Calculated properties

tetragonal NaCoAlH$_5$ [P4/nmm] by DFT (PBE) -> magnetic moment per atom 0.00 μB per atom
hexagonal ThAuIn [P6$_3$mc] by DFT (r2SCAN) -> magnetic moment per atom 0.00 μB per atom
monoclinic CsNbBr$_6$ [C2/c] by r2SCAN+rVV10 -> magnetic moment per atom 0.00 μB per atom
tetragonal Cs$_2$AuCrCl$_6$ [I4/mmm] by r2SCAN+U -> magnetic moment per atom 0.00 μB per atom
tetragonal Ti$_2$TaVC$_4$ [I4/mmm] by DFT (r2SCAN) -> magnetic moment per atom 0.00 μB per atom
monoclinic Rh$_5$Be$_4$Ge [C2/m] by DFT (r2SCAN) -> magnetic moment per atom 0.00 μB per atom
tetragonal Sc$_2$FeRu$_5$B$_2$ [P4/mbm] by DFT (r2SCAN) -> magnetic moment per atom 0.00 μB per atom
monoclinic Li$_5$Ni$_8$Al$_5$O$_{18}$ [Cm] by r2SCAN+U -> magnetic moment per atom 0.00 μB per atom
hexagonal U$_4$SeS [P-6m2] by DFT (r2SCAN) -> magnetic moment per atom 0.00 μB per atom
tetragonal LaCo$_2$As$_2$ [P4/nmm] by DFT (PBE) -> magnetic moment per atom 0.15 μB per atom; vs observed: LaCo2As2 (I4/mmm): saturation moment per atom = 0.2 μB (single crystal, 2 K, magnetization against field)
MgTiVB6 [P-6m2] by DFT (PBE) -> magnetic moment per atom 0.00 μB per atom
beta-GaO(OH) by hybrid DFT (HSE06) -> magnetic moment per atom 0.00 μB per atom
monoclinic Sr$_2$Sb$_2$O$_2$Se$_3$ [C2/m] by DFT (PBE) -> magnetic moment per atom 0.00 μB per atom
orthorhombic NiCrO(PO$_4$) [Pnma] by DFT (r2SCAN) -> magnetic moment per atom 0.12 μB per atom
tetragonal HfTaIr$_6$ [P4/mmm] by DFT (r2SCAN) -> magnetic moment per atom 0.00 μB per atom
trigonal LiHF$_2$ [P3$_2$21] by hybrid DFT (HSE06) -> magnetic moment per atom 0.00 μB per atom
rhombohedral RbCoMn$_3$O$_8$ [R3m] by r2SCAN+rVV10 -> magnetic moment per atom 0.00 μB per atom
monoclinic Li$_9$BN$_4$ [C2/c] by DFT (r2SCAN) -> magnetic moment per atom 0.00 μB per atom
USiB [P63/mmc] by DFT (r2SCAN) -> magnetic moment per atom 0.00 μB per atom
tetragonal Ba$_2$FeReO$_6$ [I4/mmm] by r2SCAN+U -> magnetic moment per atom 0.30 μB per atom; vs observed: saturation moment per atom = 0.3 μB (high-field magnetization)
monoclinic Ca$_4$NiO$_5$ [P2$_1$/m] by r2SCAN+U (remark: the magnetic order is undecided) -> magnetic moment per atom 0.20 μB per atom
tetragonal LiAgGa$_2$S$_4$ [I-4] by DFT (r2SCAN) -> magnetic moment per atom 0.00 μB per atom
trigonal LuCuP$_2$Se$_6$ [P-31c] by r2SCAN+rVV10 -> magnetic moment per atom 0.00 μB per atom
tetragonal YBeBN [P4/nmm] by DFT (PBE) -> magnetic moment per atom 0.00 μB per atom